Computed values

1. ordered Mg0.5Cd0.25Hg0.25Te (I-4), -3% biaxial strain in the (001) plane: DD-RSH-CAM theoretical direct band gap 2.051 eV
2. Fr3KBr4 (Cmmm), -3% uniaxial strain along [010]: DFT-r2SCAN theoretical direct band gap 4.341 eV
3. Ta2O5 (C2/m), +2.4% uniaxial strain along [001]: mBJ theoretical direct band gap 4.751 eV [expt.: unstrained Ta2O5 (Amm2): band gap 4.0 eV (powder, diffuse reflectance)]
4. Lu8O8H7F (R3m), at 15 GPa: DFT-PBEsol theoretical direct band gap 2.808 eV
5. GeSe2 (C2/c), on the lattice of SiSe2: DFT-r2SCAN theoretical direct band gap 0.642 eV [expt.: unstrained GeSe2 (P21/c): band gap 2.5 eV (crystalline)]
6. C6H4ClNO2 (P1), at 2 GPa: HSE06+D3(BJ) theoretical direct band gap 4.318 eV
7. HfZrGe2O8 (Cm): r²SCAN+rVV10 theoretical direct band gap 4.469 eV
8. SiSe2 (Ibam), at 2 GPa: r²SCAN+D3(BJ) theoretical direct band gap 2.124 eV